ZnIn<sub>3</sub>SnN<sub>5</sub> in No. 8 by r²SCAN → energy of formation -0.1 eV/atom
MgNiH<sub>2</sub> in No. 123 by r²SCAN → energy of formation -0.2 eV/atom
Cs<sub>2</sub>BaSnI<sub>6</sub> in No. 123 by HSEsol → energy of formation -1.4 eV/atom
Ba2TiVO6 in P4/mmm by r²SCAN → energy of formation -3.2 eV/atom
AgVF<sub>7</sub> in No. 63 by r²SCAN+U → energy of formation -2.1 eV/atom
Sr3Ir2O9 in Cm by r²SCAN+rVV10 → energy of formation -1.9 eV/atom
MnFeAl<sub>4</sub> in No. 22 by r²SCAN → energy of formation -0.2 eV/atom
PbMnO<sub>3</sub> in No. 227 by r²SCAN → energy of formation -1.6 eV/atom
MgHfF<sub>6</sub> in No. 225 by r²SCAN0 → energy of formation -4.1 eV/atom
BeGaReO<sub>6</sub> in No. 1 by r²SCAN+rVV10 → energy of formation -2.0 eV/atom
CsBF<sub>4</sub> in No. 129 by HSE → energy of formation -3.2 eV/atom; vs experiment: CsBF4 (Pnma): formation enthalpy -1888 kJ/mol (298.15 K, National Bureau of Standards critical evaluation of thermochemical measurements)
NiTcO<sub>3</sub> in No. 2 by r²SCAN+U → energy of formation -1.5 eV/atom
HfCuGe in No. 194, spin-paired calculation by r²SCAN → energy of formation -0.5 eV/atom
NaOH·2H<sub>2</sub>O in No. 8 by r²SCAN+rVV10 → energy of formation -1.2 eV/atom
CaCuP in No. 216 by r²SCAN → energy of formation -0.6 eV/atom
ReNiOs in No. 40 by r²SCAN → energy of formation -0.1 eV/atom